Calculated properties

crystal & space group & system & observed & functional & remark & result \\
\hline
YNbCoAu & Amm2, #38 & +1.5% strain along the [001] axis, no transverse cell relaxation & - & DFT (LDA) & - & density of states within about 0.2 eV of the Fermi level 0.535 states/eV per atom; mean Fermi velocity 3.415 10⁵ m/s \\
NbOSe & - & ultrathin sheet & - & DFT (LDA) & - & density of states within about 0.2 eV of the Fermi level 1.171 states/eV per atom \\
YCo5 & P6/mmm, #191 & (0001) biaxial strain, ε = -1% & unstrained YCo5 (P6/mmm): ordered moment 1.77 μB (for Co, polarized neutron diffraction) & vdW-DF-C09 & - & density of states within about 0.2 eV of the Fermi level 1.635 states/eV per atom; spin polarisation near the Fermi level -67.70 %; largest spin moment on one atom 1.349 μB \\
Li2PbSi & P63/mmc, #194 & P = 0.5 GPa & - & DFT-PBE & doubtful & density of states within about 0.2 eV of the Fermi level 0.362 states/eV per atom \\
PdNi3 & Cmmm, #65 & - & - & DFT-r2SCAN & - & density of states within about 0.2 eV of the Fermi level 0.844 states/eV per atom; mean Fermi velocity 3.307 10⁵ m/s; spin polarisation near the Fermi level -65.08 %; largest spin moment on one atom 0.897 μB \\
Ti2HgN2 & P4mm, #99 & P = 5 GPa & - & AM05 & - & density of states within about 0.2 eV of the Fermi level 0.405 states/eV per atom \\
Rh2NiCu2 & Immm & - & - & DFT-PBEsol & - & density of states within about 0.2 eV of the Fermi level 1.373 states/eV per atom \\
VNiSi & F-43m, #216 & +1.12% shear, axes [001] and [110] & - & DFT-PBE & - & density of states within about 0.2 eV of the Fermi level 1.273 states/eV per atom; mean Fermi velocity 1.399 10⁵ m/s; spin polarisation near the Fermi level 84.91 %; largest spin moment on one atom 0.986 μB \\
TaS2 & - & ultrathin sheet & - & PBEsol+SOC & - & density of states within about 0.2 eV of the Fermi level 0.504 states/eV per atom \\
CoPdSn4 & P4/mmm & on the lattice of CoNiSn4 & - & RPBE & - & density of states within about 0.2 eV of the Fermi level 0.460 states/eV per atom \\
TaNbO4 & Cmmm & - & - & DFT (LDA) & - & density of states within about 0.2 eV of the Fermi level 0.485 states/eV per atom \\
CuCo2Ni & P-6m2, #187 & - & - & WC & - & density of states within about 0.2 eV of the Fermi level 0.872 states/eV per atom; mean Fermi velocity 3.347 10⁵ m/s; spin polarisation near the Fermi level -64.10 %; largest spin moment on one atom 1.725 μB \\
Pt6GeSi2 & P31m, #157 & - & - & LAK & - & density of states within about 0.2 eV of the Fermi level 0.171 states/eV per atom \\
Ti2SiC & P-6m2, #187 & - & - & DFT (LDA) & - & density of states within about 0.2 eV of the Fermi level 0.368 states/eV per atom; mean Fermi velocity 4.104 10⁵ m/s \\
TaSiC2 & P63mc, #186 & at the lattice parameters of TiSiC2 & - & AM05 & - & density of states within about 0.2 eV of the Fermi level 0.306 states/eV per atom \\
W2Nb3 & Fmmm & - & - & DFT-PBEsol & - & density of states within about 0.2 eV of the Fermi level 0.764 states/eV per atom \\
SiC & P63/mmc, #194 & - & - & r2SCAN+D3(BJ) & - & density of states within about 0.2 eV of the Fermi level 0.084 states/eV per atom \\
NaCd & Pmmn, #59 & +1.2% uniaxial strain parallel to [100] & - & DFT-PBEsol & - & density of states within about 0.2 eV of the Fermi level 0.394 states/eV per atom; energy relative to the unstrained cell 0.308 meV/atom; uniaxial stress, positive in tension 0.531 GPa \\
BaYAgCuO5 & P4mm, #99 & (001) biaxial strain, ε = -0.5% & - & DFT-PBE & doubtful & density of states within about 0.2 eV of the Fermi level 0.450 states/eV per atom \\
Mn3Se2 & P4mm & - & - & DFT-PBE & - & density of states within about 0.2 eV of the Fermi level 0.716 states/eV per atom; spin polarisation near the Fermi level -29.36 %; largest spin moment on one atom 2.416 μB \\
FeSe & P63/mmc & - & - & DFT-PBE & - & density of states within about 0.2 eV of the Fermi level 1.106 states/eV per atom; mean Fermi velocity 2.981 10⁵ m/s; spin polarisation near the Fermi level -42.98 %; largest spin moment on one atom 2.287 μB \\
VHfCN & P4/mmm & - & - & DFT-PBEsol & - & density of states within about 0.2 eV of the Fermi level 0.603 states/eV per atom; mean Fermi velocity 4.542 10⁵ m/s \\
SiIn & I-4m2 & at 2 GPa & - & PW91 & - & density of states within about 0.2 eV of the Fermi level 0.504 states/eV per atom; mean Fermi velocity 10.13 10⁵ m/s \\
TiNbPt4Al2 & P4/mmm, #123 & - & - & AM05 & - & density of states within about 0.2 eV of the Fermi level 0.768 states/eV per atom \\
BiP6 & C2/m, #12 & +1.5% uniaxial strain parallel to [001] & - & DFT-r2SCAN & - & density of states within about 0.2 eV of the Fermi level 0.386 states/eV per atom \\
InBi & F-43m & -2.4% biaxial strain in the (110) plane, other dimensions held & - & DFT (LDA) & doubtful & density of states within about 0.2 eV of the Fermi level 0.121 states/eV per atom \\
simple cubic As & - & - & - & revPBE & doubtful & density of states within about 0.2 eV of the Fermi level 0.442 states/eV per atom \\
TiMo & Cmmm, #65 & +1% uniaxial strain parallel to [010] & - & SCAN & - & density of states within about 0.2 eV of the Fermi level 1.123 states/eV per atom; mean Fermi velocity 4.533 10⁵ m/s \\
Ag3Zn3Pb2 & Pmm2 & - & - & DFT-PBEsol & - & density of states within about 0.2 eV of the Fermi level 0.329 states/eV per atom \\
Ru2PtAgAl & I4mm, #107 & - & - & BLYP & - & density of states within about 0.2 eV of the Fermi level 1.131 states/eV per atom \\
rutile TaO2 & P42/mnm & - & - & DFT-PBEsol & - & density of states within about 0.2 eV of the Fermi level 0.411 states/eV per atom \\
Pd2NiGa & Pmm2, #25 & - & - & DFT (LDA) & - & density of states within about 0.2 eV of the Fermi level 0.731 states/eV per atom; mean Fermi velocity 2.804 10⁵ m/s \\